First-principles data

## Ni2SeS3, P substituting for Se in a sheet, 1 in 6
DFT (r2SCAN) results
remark: doubtful
electron work function: 5.8 eV

## SrAsP2 in P-1
DFT-PBEsol results
formation energy per atom: -0.6 eV per atom

## CoS2Cl2 in C2/m, (001) surface, 7.0 Å film
PBEsol+DMFT results
highest long-lived on-site d-electron moment in the paramagnetic (PM) phase: 0.300 μ_B
largest instantaneous d-electron local moment: 1.366 μ_B

## Sr2AgAl in P21/m, (010) surface, 9.3 Å film
DFT (LDA) results
near-Fermi-level density of states (DOS, window half-width ≈ 0.2 eV): 0.829 states/eV per atom

## ordered Rb0.75K0.25Cl2 in #1
DFT-PBEsol results
volume: 34 Å^3/atom

## RbCdBiBrCl5 in #1
PET-OMAD-S (machine-learned potential) results
shear sound speed (polycrystalline): 1.099 km s⁻¹
Debye temperature from elastic constants: 113.9 K

## ZrRhCuIn intermetallic in #216, (110) face, 9.1-Å-thick slab
hybrid DFT (HSE06) results
remark: doubtful: it includes the strain energy of another functional's geometry
surface energy: 1.5 J/m^2

## Ga in Cmcm, (110) surface, 7.9 Å film
SOGGA results
remark: doubtful
electron work function: 3.9 eV
experimental value: Ga (Cmce): work function 4.2 eV

## titanium manganese sulfide (TiMnS4) in #10, isolated sheet, 2-layer slab
DFT (r2SCAN) results
ionization potential (IP): 5.9 eV

## RhAu2Bi4 in C2/m
r2SCAN+SOC results
near-Fermi-level density of states (DOS, window half-width ≈ 0.4 eV): 0.440 states/eV per atom

## vanadium molybdenum tantalum oxide (VMoTaO6) in #113, (100) face, 4.8-Å-thick slab
DFT (r2SCAN) results
mean nearest-neighbour (NN) spacing: 1.847 angstrom
geometric slab thickness excluding atomic radii: 4.912 angstrom
shortest interatomic distance: 1.781 angstrom

## Hf2BN in Cmcm, neutral Hf vacancy (7-fold site), 32-atom cell, from the pure elements
DFT (r2SCAN) results
defect formation enthalpy ΔH_f: 4.1 eV

## MgHg2SeTe2 in Cm, (010) surface, 9.0 Å film
HISS+SOC results
calculated smallest direct gap: 2.047 eV

## Co2PdNi2 intermetallic in #166
PBEsol+DMFT results
highest long-lived on-site d-electron moment in the paramagnetic (PM) phase: 1.074 μ_B
largest instantaneous d-electron local moment: 1.722 μ_B
quasiparticle mass enhancement: 2.625

## GeBi2S2Te2 in #160, isolated sheet, 1 layer thick
HSE12s results
calculated smallest direct gap: 1.534 eV

## Ti3Pd4In2 in P-3m1, (10-10) surface, 3.8 Å film
MACE-MPA-0 (machine-learned potential) results
surface energy: 1.3 J/m^2

## Zr2PdAl intermetallic in #123, (110) face, 4.2-Å-thick slab
r2SCAN+D3(BJ) results
surface energy: 1.9 J/m^2

## zirconium cobalt germanide (Zr2CoGe) in #11, (001) face, 6.9-Å-thick slab
DFT (r2SCAN) results
mean nearest-neighbour (NN) spacing: 2.515 angstrom
geometric slab thickness excluding atomic radii: 5.306 angstrom
shortest interatomic distance: 2.435 angstrom

## La3NiCu3 intermetallic in #12
PET-OMat-S (machine-learned potential) results
remark: without LO-TO splitting
highest phonon wavenumber at q = 0 (without LO–TO splitting): 199 cm⁻¹

## YWN3 in C2/m, (010) surface, 3.6 Å film
HSE12s results
calculated E_g: 1.8 eV

## BeZn2SSe2 in #44
DFT (r2SCAN) results
hole effective mass (harmonic mean over directions): 0.375 mₑ

## Al6SO2Se6 in #44
hybrid DFT (HSE06) results
calculated E_g: 4.0 eV

## nickel zirconium germanide (Ni2ZrGe2) in #129, Ga incorporated on the Ge sublattice (5-fold site), 1 of 16 replaced
rev-vdW-DF2 results
remark: doubtful: it includes the strain energy of another functional's geometry
substitution energy: 0.4 eV

## vanadium molybdenum silicide (V3Mo3Si2) in #155, Al incorporated on the Si sublattice, 1 of 8 replaced
hybrid DFT (HSE06) results
near-Fermi-level density of states (DOS, window half-width ≈ 0.4 eV): 0.329 states/eV per atom